First-principles data

According to r2SCAN+rVV10, Nd2Zr2O7 (Fd-3m) has a lattice parameter a of 10.681 Å. Experiment gives Nd2Zr2O7 (Fd-3m) a = 10.651 Å (cubic pyrochlore, 300 K, powder XRD).

According to PBE0, NaCl-type strontium monoxide has a lattice parameter a of 5.153 Å. Experiment gives SrO (Fm-3m) a = 5.16 Å (cubic).

At the r²SCAN level, spinel zinc gallium oxide (#227) shows a lattice parameter a of 8.343 Å. When ZnGa2O4 (Fd-3m) is measured, a = 8.323 Å (spinel).

At the r2SCAN+D4 level, Cr (Im-3m) shows a lattice parameter a of 2.948 Å. Measurements on it find a = 2.88 Å (bulk).